Calculated properties

ZnGa$_2$ (space group C2/m); r²SCAN (remark: doubtful); mean Fermi velocity: 13.96 10⁵ m/s
CrB-type NiB; r²SCAN (remark: without LO-TO splitting); highest zone-center phonon frequency: 799 cm⁻¹
Hg$_2$GeTe$_4$ (space group I-42m); MACE-MPA-0 (machine-learned potential); volume: 36 Å³ per atom
Au$_2$LaBaAs$_2$ (space group P-3m1); GGA-PBEsol; bulk modulus: 73 GPa
Al4Pb (space group I4/m); r²SCAN; formation energy: 0.3 eV per atom
SnTiLi$_4$N$_4$ (space group C2/m); r2SCAN+D3(BJ)-ATM (remark: doubtful); mean electron effective mass: 1.17 electron masses
NiTaGe (space group Pnma); rSCAN (remark: doubtful: it includes the strain energy of another functional's geometry); formation energy: -0.5 eV per atom
CsSiO6I (space group P312); SevenNet-0 (machine-learned potential); shear modulus (Hill average): 26.04 GPa; Young's modulus (Hill average): 67.21 GPa; elastic constant C11: 179.6 GPa; elastic constant C12: 74.15 GPa; elastic constant C13: 14.88 GPa; elastic constant C33: 45.43 GPa
Al$_5$CuAg$_4$ (space group P4/mmm); PET-OMat-S (machine-learned potential) (remark: without LO-TO splitting); highest zone-center phonon frequency: 239 cm⁻¹
FeCo4Ni (space group P3m1); EAM (force field); bulk modulus: 173 GPa
AgSrPO$_4$ (space group I-4), using the CaAgPO$_4$ cell parameters; GGA-PBEsol; lowest optical phonon at the zone centre (negative if imaginary): -73.62 cm⁻¹; mean electronic relative permittivity: 2.890; long-wavelength refractive index (mean over directions): 1.700; birefringence (extraordinary less ordinary index): -0.017
CoRuAu2 (space group I-4m2); HSE12s; volume: 16 Å³ per atom
Co$_2$SrP$_2$ (space group P3$_2$21), using the SrIr$_2$P$_2$ cell parameters; r2SCAN+rVV10 (remark: doubtful: the gap is so narrow that the bands may be crossed or inverted); calculated smallest direct gap: 0.239 eV
Pt$_5$ScSi (space group P4/mmm); MACE-MPA-0 (machine-learned potential); elastic constant C44: 74.77 GPa; Poisson's ratio (Hill average): 0.330; longitudinal speed of sound in a polycrystal: 4.379 km/s; transverse speed of sound in a polycrystal: 2.206 km/s; elastic Debye temperature: 292.7 K
NbN (space group Pm-3m), using the NbO cell parameters; optB88-vdW; lowest optical phonon at the zone centre (negative if imaginary): 172.0 cm⁻¹
W2Al2S3O5 (space group P1); LDA (remark: doubtful: it includes the strain energy of another functional's geometry); energy of mixing from WAlO4 and WAlS4 in the P21/c structure: 179.0 meV/atom
CaLaSbTe (space group R3m); HSE06; calculated smallest direct gap: 1.568 eV
Al3GaC2O2 (space group Fmm2); SevenNet-l3i5 (machine-learned potential); formation energy: -1.1 eV per atom
WLiRbO$_4$ (space group I-4); HSE06; calculated band gap: 6.4 eV
InGaPBi (space group P3m1); SevenNet-l3i5 (machine-learned potential) (remark: without LO-TO splitting); highest zone-center phonon frequency: 332 cm⁻¹
VAu$_3$Se$_4$ (space group P-43m), biaxially strained by -0.75% in the (110) plane; DSH; calculated smallest direct gap: 1.856 eV
VYO$_4$ (space group Cmcm); GGA-PBEsol (remark: without LO-TO splitting); highest zone-center phonon frequency: 938 cm⁻¹ [measured: VYO4 (I41/amd): highest zone-centre phonon 891 cm⁻¹ (powder, FT-Raman)]
ReWSSe$_3$ (space group Pmn2$_1$); r²SCAN (remark: doubtful: it includes the strain energy of another functional's geometry); formation energy: -0.5 eV per atom
Li$_2$SrO$_2$ (space group I4$_1$/amd); r²SCAN; formation energy: -2.2 eV per atom